{"formula": "AgTi5", "sg": "P-6m2, No. 187", "xc": "HSE06 hybrid DFT", "density of states within about 0.2 eV of the Fermi level [states/eV per atom]": 0.688}
{"formula": "YPd2Al", "sg": "P6_3/mmc, No. 194", "xc": "DFT (PBEsol)", "phonon-limited resistivity at 300 K [μΩ cm]": 15.9}
{"formula": "Na2ScSbTe4", "sg": "P2/m, No. 10", "xc": "DFT (PBEsol)", "lowest optical phonon at the zone centre (negative if imaginary) [cm⁻¹]": 41.30}
{"formula": "Sn2BiSbSe5", "sg": "R3m", "xc": "rVV10", "lowest optical phonon at the zone centre (negative if imaginary) [cm⁻¹]": 22.90}
{"formula": "CsRbSrCaAs2", "sg": "Pmm2, No. 25", "xc": "SevenNet-l3i5 (machine-learned potential)", "energy of mixing from Rb2SrCaAs2 and Cs2SrCaAs2 in the P-4m2 structure [meV/atom]": 2.189}
{"formula": "Sn4S2TeSe", "sg": "Pm", "xc": "DFT-LDA", "computed band gap [eV]": 0.35}
{"formula": "CsMg2Cd2As3", "sg": "Pmmm", "xc": "PET-OMAD-S+D3(BJ) (machine-learned potential)", "remark": "without LO-TO splitting", "top optical phonon [cm-1]": 273}
{"formula": "scheelite-type LuVO4", "sg": "I4_1/a, No. 88", "xc": "DD-r2SCANH", "computed smallest direct gap [eV]": 4.820, "observed": "LuVO4 (I41/amd): band gap = 3.76 eV (optical absorption)"}
{"formula": "MoAl2", "sg": "P2/m, No. 10", "xc": "HSE06 hybrid DFT", "computed band gap [eV]": 0.00, "observed": "MoAl2 (phase not stated): band gap = 0 eV (metallic, no gap)"}
{"formula": "Mg2ZrS3O", "sg": "Cm", "xc": "r2SCAN meta-GGA", "mean distance from O to its 4 nearest neighbours [Å]": 2.308, "mean distance from S to its 4 nearest neighbours [Å]": 2.565}
{"formula": "Sc4PtAg3", "sg": "P4/mmm, No. 123", "xc": "DFT-LDA", "computed band gap [eV]": 0.00}
{"formula": "Nb2MoCo", "sg": "P4/mmm, No. 123", "case": "+3.6% uniaxial strain parallel to [001]", "xc": "r2SCAN meta-GGA", "density of states within about 0.2 eV of the Fermi level [states/eV per atom]": 0.647, "mean Fermi velocity [10⁵ m/s]": 3.836, "spin polarisation near the Fermi level [%]": 47.68, "largest spin moment on one atom [μB]": 1.633, "energy relative to the unstrained cell [meV/atom]": 15.44, "uniaxial stress, positive in tension [GPa]": 8.425}